1. Zr2P3S (space group P4mm): r2SCAN net magnetic moment μ 0.0 μB per atom
2. Al16CrSn7O32 (space group Cm): r2SCAN (remark: the magnetic order is undecided) net magnetic moment μ 0.1 μB per atom
3. AlCrO3 (space group P21/m): r2SCAN modulus of rigidity 81 GPa, tensile modulus 209 GPa
4. Y2Al3Si (space group R-3m): r2SCAN net magnetic moment μ 0.0 μB per atom
5. CrFe11Si4 (space group R-3m): r2SCAN modulus of rigidity 74 GPa, tensile modulus 196 GPa
6. Ag16PbMg7O32 (space group I-4), without spin polarization: r2SCAN mean atomic volume 12 Å³/atom
7. 2H-TaS2: r2SCAN+rVV10 mean atomic volume 20 Å³/atom; vs measured: volume 19.18 Å³/atom (diffraction)
8. Pt7Sn8ReS8 (space group P1): r2SCANh net magnetic moment μ 0.0 μB per atom
9. CaAu3Sn2 (space group C2/m), (201) face: r2SCAN work function φ 4.3 eV
10. Sc4GeS2 (space group Cmcm), (023) face: r2SCAN work function φ 3.1 eV
11. CsGdBeTe3 (space group Cmcm): r2SCAN calculated density 5.20 g cm⁻³, energy relative to competing phases 22 meV per atom, cohesion energy 3.78 eV atom⁻¹
12. MgCrO4 (space group C2/m), (010) face, without spin polarization: r2SCAN surface energy σ 0.5 J/m^2
13. cubic ScB12, (211) face: r2SCAN+rVV10 surface energy σ 3.2 J/m^2
14. Zr3Cu2Zn (space group Fd-3m): RPBE DFT-RPBE adsorption energy E_ads of H -0.842 eV
15. BaSrNiWO6 (space group F-43m), neutral missing Ni atom (v_Ni): r2SCAN+U total magnetic moment change ΔM upon vacancy formation 0.00 Bohr magnetons
16. Mg6SiO8 (space group Fm-3m), (311) surface: r2SCAN (remark: may be polar) surface energy σ 2.2 J/m^2
17. RhAu4 (space group I4/m), (110) surface: r2SCAN+rVV10 surface energy σ 1.7 J/m^2
18. Cu2CdGeTe4 (space group I-42m), (102) surface: r2SCAN (remark: on (102), N next to Ge, H to Te) r2SCAN NH3(g) dissociative chemisorption barrier 0.26 eV, activation barrier Ea for NH3(ads) dissociation calculated with the r2SCAN functional 1.38 eV, r2SCAN saddle-point energy for NH3 dissociation 0.257 eV, NH3 dissociated-state energy with the fragments next to each other (r2SCAN meta-GGA) 0.11 eV
19. NdCo9Si4 (space group I4/mcm), (110) face: r2SCAN surface energy σ 2.2 J/m^2
20. YScSe2 (space group R3m): r2SCAN+rVV10 compression modulus 87 GPa
21. ZrSnO4 (space group Cmmm), interstitial Na: a hydrogen-like model (on r2SCAN's band mass) (remark: a hydrogen-like estimate) position of the defect's donor level below E_CBM 0.02 eV, depth of the deepest CTL from the closest band edge 0.02 eV
22. KNa3Ga4Te6 (space group C2/m): r2SCAN+rVV10 calculated density 4.47 g cm⁻³, energy relative to competing phases -2 meV per atom, cohesion energy 3.02 eV atom⁻¹
23. Ho2WO6 (space group P2/c): r2SCAN mean atomic volume 12 Å³/atom
24. Hf3B3C (space group Cmcm): r2SCAN+rVV10 formation energy from the elements -1.0 eV atom⁻¹
25. Zr11Sn (space group P63/mmc), without spin polarization: r2SCAN mean atomic volume 23 Å³/atom
26. ScHf2Sn (space group Cmcm): r2SCAN calculated density 9.26 g cm⁻³, energy relative to competing phases -23 meV per atom, cohesion energy 5.44 eV atom⁻¹, DOS at the Fermi level 0.52 per eV per atom
27. CaPt3As (space group P4/nmm), (001) surface: RPBE CO adsorption energy (RPBE) -1.83 eV
28. Na2AgGdBr6 (space group R-3): r2SCAN+rVV10 formation energy from the elements -1.6 eV atom⁻¹
29. Zr6NiSb2 (space group P-62m), (20-21) face, without spin polarization: r2SCAN surface energy σ 1.7 J/m^2
30. ZnInAlTe4 (space group I-4): HSE06 theoretical lowest direct bandgap 1.93 eV, theoretical band gap with SOC 1.59 eV
31. Fe3PdAs8 (space group P2/m): r2SCAN formation energy from the elements -0.2 eV atom⁻¹
32. MgZnTe2 (space group P-4m2): HSE06 theoretical electronic band gap 2.5 eV